{"formula": "TaGa2", "sg": "Pnma", "xc": "DFT (r2SCAN)", "incompressibility [GPa]": 153}
{"formula": "ThGeO4 (thorium germanate)", "sg": "I41/amd", "xc": "DFT (r2SCAN)", "incompressibility [GPa]": 169, "experiment": "bulk modulus 184 GPa (zircon, 300 K, high-pressure powder x-ray diffraction)"}
{"formula": "Th6Cd23", "sg": "Fm-3m", "xc": "DFT (r2SCAN)", "incompressibility [GPa]": 72}
{"formula": "CsTlMnCl4", "sg": "P4/nmm", "xc": "r2SCAN+U", "incompressibility [GPa]": 23}
{"formula": "Sc2Ni4Ga3", "sg": "R-3m", "xc": "DFT (r2SCAN)", "incompressibility [GPa]": 131}
{"formula": "CdSbS2Br", "sg": "C2/m", "xc": "r2SCAN+rVV10", "incompressibility [GPa]": 40}
{"formula": "NdCu4Hg", "sg": "F-43m", "xc": "DFT (r2SCAN)", "incompressibility [GPa]": 111}
{"formula": "SrMgAg2", "sg": "Pna21", "xc": "DFT (r2SCAN)", "incompressibility [GPa]": 44}
{"formula": "ZrCo3B2", "sg": "P6/mmm", "xc": "r2SCAN+rVV10", "incompressibility [GPa]": 268}
{"formula": "La6FeTl2", "sg": "P-62m", "xc": "r2SCAN+rVV10", "incompressibility [GPa]": 43}
{"formula": "Gd2Ni2Cl", "sg": "P63/mmc", "xc": "r2SCAN+rVV10", "incompressibility [GPa]": 60}
{"formula": "LaRu2Si2", "sg": "I4/mmm", "xc": "DFT (PBEsol)", "incompressibility [GPa]": 137}
{"formula": "InTe", "sg": "Pm-3m", "xc": "r2SCAN+rVV10", "incompressibility [GPa]": 46, "experiment": "bulk modulus 90.2 GPa (8-coordinate, high-pressure phase)"}
{"formula": "Ca2ZnGe2O7", "sg": "P-421m", "xc": "DFT (r2SCAN)", "incompressibility [GPa]": 88}
{"formula": "Zn2TiO4", "sg": "Imma", "xc": "DFT (r2SCAN)", "incompressibility [GPa]": 177, "experiment": "Zn2TiO4 (alloy, Fd-3m): bulk modulus 162 GPa (synchrotron XRD in a diamond-anvil cell)"}
{"formula": "ordered Hg0.25Zn0.75Te", "sg": "I-42m", "xc": "DFT (r2SCAN)", "incompressibility [GPa]": 47}
{"formula": "L12 Sc3In", "xc": "DFT (r2SCAN)", "incompressibility [GPa]": 66}
{"formula": "Ca2PCl", "sg": "R-3m", "xc": "r2SCAN+rVV10", "incompressibility [GPa]": 41}
{"formula": "monoclinic sodium hexafluoroaluminate", "xc": "DFT (r2SCAN)", "incompressibility [GPa]": 58}
{"formula": "CuHgMn2O6", "sg": "P1", "xc": "r2SCAN+U", "incompressibility [GPa]": 157}
{"formula": "ordered Ga0.25Al0.75P", "sg": "P-43m", "xc": "DFT (r2SCAN)", "incompressibility [GPa]": 90}
{"formula": "Y3Co4", "sg": "C2/m", "xc": "DFT (r2SCAN)", "incompressibility [GPa]": 72}
{"formula": "NiMnFeS4", "sg": "Imma", "xc": "DFT (r2SCAN)", "incompressibility [GPa]": 83}
{"formula": "DyPaO4", "sg": "I41/amd", "xc": "DFT (r2SCAN)", "incompressibility [GPa]": 214}
{"formula": "Y2BeO4", "sg": "Pnma", "xc": "DFT (PBEsol)", "incompressibility [GPa]": 115}
{"formula": "LaSnF7", "sg": "P21/c", "xc": "DFT (r2SCAN)", "incompressibility [GPa]": 39}
{"formula": "Hf2VFeAl2", "sg": "Amm2", "xc": "DFT (r2SCAN)", "incompressibility [GPa]": 128}
{"formula": "HgF (mercurous fluoride)", "sg": "I4/mmm", "xc": "r2SCAN+D4", "incompressibility [GPa]": 50}
{"formula": "MnFeGa2", "sg": "I4/mmm", "xc": "DFT (r2SCAN)", "incompressibility [GPa]": 121}
{"formula": "DyCo2Ge2", "sg": "I4/mmm", "xc": "DFT (PBEsol)", "incompressibility [GPa]": 146}
{"formula": "YScO2", "sg": "R-3m", "xc": "DFT (r2SCAN)", "incompressibility [GPa]": 123}
{"formula": "YPb3", "sg": "Pm-3m", "xc": "r2SCAN+rVV10", "incompressibility [GPa]": 58}